First-principles data

CoMo2P [Amm2, no. 38] by vdW-DF-cx => enthalpy of formation -0.3 eV atom⁻¹
LiAg3ZrSe4 [P-43m] by TM => electron band mass 0.29 m0
ordered Hf0.5Zr1.5Zn [P4mm, no. 99] by PBEsol => compression modulus 108 GPa
Mn8B3C [P422] by PBEsol => transverse acoustic velocity v_T in polycrystalline form 4.586 km s⁻¹, elastic-constant Debye temperature T_D 749.7 K
HfSn2S5Se [Cm], -4.5% uniaxial strain along [001], other dimensions held by GW (G0W0 from PBE) => calculated minimum direct band gap 1.670 eV
AgLi2NaI4 [I-42m, no. 121], uniaxially strained by -4.5% along [110] by optB88-vdW => calculated minimum direct band gap 2.891 eV
ordered Mg0.5Zn0.5Se [Pmn2_1, no. 31] by SCAN+rVV10 (remark: doubtful) => directional harmonic mean hole mass ⟨1/m_h*⟩⁻¹ 0.669 m0
B2 FeSi, (110)-plane biaxial strain: +2% by PBEsol (remark: without LO-TO splitting) => top zone-centre optical mode 348 cm^-1; vs observed: unstrained FeSi (cubic B20, P213): highest zone-centre phonon = 436 cm⁻¹ (Raman scattering)
W2Se3Te [P3m1], -3% biaxial strain in the (0001) plane by rVV10 => strain energy 25.55 meV atom⁻¹, average of the two in-plane principal stresses (tension taken as positive) -6.348 GPa
AlIr2ZrY [I-4m2, no. 119], uniaxially strained by -2.4% along [001] by HSE06 (remark: without LO-TO splitting) => top zone-centre optical mode 333 cm^-1
GaAgSr2 [Amm2, no. 38] by LDA => calculated bandgap 0.0 eV
BiRbTe2 [R-3m, no. 166] by r2SCAN => ρ 5.819 g/cc, avg. NN distance r_NN 3.301 angstrom, lattice parameter a 4.597 angstrom, lattice parameter c 25.71 angstrom, average of the 6 shortest interatomic distances from the Rb site 3.673 angstrom
AlPS4 [I-4, no. 82], (001)-plane biaxial strain: +1.5% by r2SCAN => strain perpendicular to the (001) plane -1.597 %
MnSe [Pmc21], on the lattice of MnS by PBEsol+U => net spin moment 0.0 Bohr magnetons per atom
Pd2Nb [Immm, no. 71], (100) in-plane biaxial strain of -3%, no out-of-plane cell relaxation by PBEsol => N(E) within ~0.2 eV of E_F 0.577 states/eV per atom, mean magnitude of the group velocity on the Fermi surface 5.604 10⁵ m/s, strain energy 49.73 meV atom⁻¹, average of the two in-plane principal stresses (tension taken as positive) -18.76 GPa
Sn8S3SeTe4 [R-3m, no. 166] by PBEsol => enthalpy of formation -0.4 eV atom⁻¹
AlGa2InSb4 [R3m, no. 160] by r2SCAN (remark: without LO-TO splitting) => top zone-centre optical mode 319 cm^-1
MnBi2 [Pnnm], on the lattice of MnSb2 by r2SCAN => net spin moment 0.7 Bohr magnetons per atom
Ga5Al3N8 [P3m1] by r2SCAN => atomic volume 11 Å³ per atom
YSH [P6_3/mmc, no. 194], keeping the CeSH lattice by PBEsol => lowest ω_opt(Γ) (< 0 if imaginary) 112.5 cm^-1
BiLi3Se3S [Cm, no. 8] by PBEsol => directional harmonic mean hole mass ⟨1/m_h*⟩⁻¹ 0.678 m0, isotropic shear modulus μ (Hill approximation) 7.34 GPa, Hill-averaged Young's modulus 20.05 GPa, Poisson's ratio ν_H in the Hill approximation 0.365, polycrystalline P-wave velocity 2.846 km s⁻¹
Au7V [Fm-3m, no. 225] by PET-OMat-S (machine-learned potential) => atomic volume 18 Å³ per atom
1T-SiTe2 by rVV10 (remark: doubtful) => N(E) within ~0.2 eV of E_F 0.525 states/eV per atom
B2 RhAl [Pm-3m], -1% biaxial strain in the (110) plane by rev-vdW-DF2 => N(E) within ~0.2 eV of E_F 0.305 states/eV per atom, mean magnitude of the group velocity on the Fermi surface 5.239 10⁵ m/s, strain energy 3.172 meV atom⁻¹, average of the two in-plane principal stresses (tension taken as positive) -3.888 GPa
Lu3LaN2Se2F2 [Cm, no. 8], (010)-plane biaxial strain: +1% by WC => calculated bandgap 1.4 eV
MoVC2 [P63/mmc] by SCAN (remark: doubtful: it includes the strain energy of another functional's geometry) => enthalpy of formation -0.2 eV atom⁻¹
SrV2O6 [C2/m] by r2SCAN (remark: without LO-TO splitting) => top zone-centre optical mode 930 cm^-1
Sr2BN2H [R-3m, no. 166] by HSE06 => calculated minimum direct band gap 4.050 eV
InGaY2N4 [R3m], +3.6% uniaxial strain along [11-20], other dimensions held by DD-r²SCANH => calculated bandgap 1.7 eV
In2Au3AgY6 [I4mm, no. 107] by SevenNet-0 (machine-learned potential) => enthalpy of formation -0.7 eV atom⁻¹
Zn2MgS2Se [P3m1, no. 156], (0001)-plane biaxial strain: -1% by PET-OMat-S (machine-learned potential) => isotropic average of the lattice thermal conductivity tensor at room temperature 12.56 W m⁻¹ K⁻¹, basal-plane (⊥ c) lattice thermal conductivity at room temperature 13.92 W m⁻¹ K⁻¹, κ_ph ∥ c at room temperature 9.845 W m⁻¹ K⁻¹, isotopically pure lattice thermal conductivity κ_pure at room temperature, averaged over x, y and z 13.15 W m⁻¹ K⁻¹
Al10MoNb [P312, no. 149] by PBEsol => electron-phonon resistivity at 300 K 27 μΩ cm